crystal & space group & system & observed & functional & remark & highest phonon wavenumber at q = 0 (without LO–TO splitting) [cm-1] \\
\hline
AlIn$_3$P$_3$As & Cm, no. 8 & - & - & r²SCAN & without LO-TO splitting & 412 \\
ZnMg$_5$O$_6$ & P$\bar{4}$m2, no. 115 & at 3 GPa & - & GGA-PBEsol & without LO-TO splitting & 723 \\
PtN$_2$O$_2$ & R$\bar{3}$m, no. 166 & at 1 GPa & - & DFT-LDA & without LO-TO splitting & 2384 \\
RhKCs$_2$H$_6$ & Fm$\bar{3}$m, no. 225 & - & - & MACE-MPA-0 (machine-learned potential) & without LO-TO splitting & 1779 \\
Rb3NaH4Po4 & Imm2 & - & - & GGA-PBEsol & without LO-TO splitting & 3961 \\
2H-AlAgO$_2$ & - & - & AlAgO2 (3-layer polytype, R-3m): highest zone-centre phonon = 711 cm⁻¹ (powder, Raman) & PET-OMAD-S (machine-learned potential) & without LO-TO splitting & 761 \\
O & Cmcm & at 1.5 GPa & - & vdW-DF-cx & without LO-TO splitting & 1530 \\
In$_3$Cd$_2$NaBa$_6$ & Immm, no. 71 & +2% biaxial strain in the (010) plane, other dimensions held & - & GGA-PBEsol & without LO-TO splitting & 124 \\
CdPb2SnTe4 & P2/m & - & - & r²SCAN & without LO-TO splitting & 112 \\
GaInCu$_2$Te$_4$ & I$\bar{4}$2m, no. 121 & +1.5% biaxial strain in the (001) plane & - & PET-MAD-S 1.6 (machine-learned potential) & without LO-TO splitting & 206 \\
Cd$_5$S$_3$Te$_2$ & I$\bar{4}$m2, no. 119 & -1.5% uniaxial strain along [001] & - & GGA-PBEsol & without LO-TO splitting & 270 \\
BAl4As4Sb & I-4m2 & - & - & GGA-PBEsol & without LO-TO splitting & 552 \\
Ga3Al2N2As3 & I-4m2 & - & - & GGA-PBEsol & without LO-TO splitting & 482 \\
RbO$_2$Cl & Cmcm, no. 63 & - & - & r²SCAN+D4 & without LO-TO splitting & 831 \\
Al$_3$Ag$_2$Sr & P6/mmm, no. 191 & on the lattice of SrPd2Al3 & - & SG4 & without LO-TO splitting & 382 \\
rhombohedral BaBiO3 & R-3 & - & BaBiO3 (monoclinic distorted perovskite, C2/m): highest zone-centre phonon = 570 cm⁻¹ (Raman scattering) & r²SCAN & without LO-TO splitting & 518 \\
Al$_5$In$_2$P$_3$As$_4$ & R3m, no. 160 & -4.5% uniaxial strain along [0001] & - & r²SCAN & without LO-TO splitting & 478 \\
hexagonal Al$_4$SiC$_4$ & - & +1.5% biaxial strain in the (0001) plane, other dimensions held & - & PET-OMAD-S (machine-learned potential) & without LO-TO splitting & 857 \\
CuAg$_2$Mo$_2$ & I4mm, no. 107 & at 8 GPa & - & EAM (force field) & doubtful: it relaxed to a cell whose proportions differ from the given one's by over 8%; without LO-TO splitting & 234 \\
CdAgLaSb$_2$ & P3m1, no. 156 & at 3 GPa & - & GGA-PBEsol & without LO-TO splitting & 161 \\
Al$_3$P$_2$As & P$\bar{4}$m2, no. 115 & at 2 GPa & - & r²SCAN & without LO-TO splitting & 485 \\
TaLaCa$_2$O$_6$ & C2/m, no. 12 & - & - & SevenNet-0 (machine-learned potential) & without LO-TO splitting & 734 \\
Cd2Zn2S3Se & R3m & - & - & Stillinger-Weber (force field) & without LO-TO splitting & 431 \\
MnCoCaGe$_2$ & I$\bar{4}$m2, no. 119 & - & - & PET-OMat-S (machine-learned potential) & without LO-TO splitting & 279 \\